First-principles data

Within PET-MAD-S 1.6 (machine-learned potential), cinnabar-type HgSe (P3121) is found to have a volume per atom of 28.0 Å³ per atom. Experiment gives HgSe (F-43m) a volume of 27.98 Å³/atom (diffraction).
Within LDA, SrClBr (R-3m) (+1% biaxial strain in the (11-20) plane) is found to have a calculated band-gap energy of 4.46 eV.
InGa2BP3Sb (Amm2) was studied in HSE06, where its volume per atom equals 21.0 Å³ per atom.
Within LDA, KAgTe (P-6m2) is found to have a calculated band-gap energy of 0.24 eV.
Within SCAN+rVV10, ZrSnS3Se (P3m1) is found to have a formation energy from the elements of -1.13 eV atom⁻¹.
Sc2CdGa3 (P3m1) was studied in PET-OMat-S (machine-learned potential), where its min. optical phonon freq. at Γ (imag. as negative) equals 88.19 1/cm.
Within r2SCAN, Nb6CN2 (P-31m) is found to have a formation energy from the elements of -0.91 eV atom⁻¹.
Within WC, Pd3Zn (Pm-3m) (+0.75% biaxial strain in the (001) plane) is found to have a DOS within ~0.2 eV of EF of 1.024 states/eV per atom, an average electron speed at the Fermi level of 3.577 10⁵ m/s, a strain energy per atom of 0.557 meV/atom and an average in-plane normal stress (+ tensile, − compressive) of 0.652 GPa.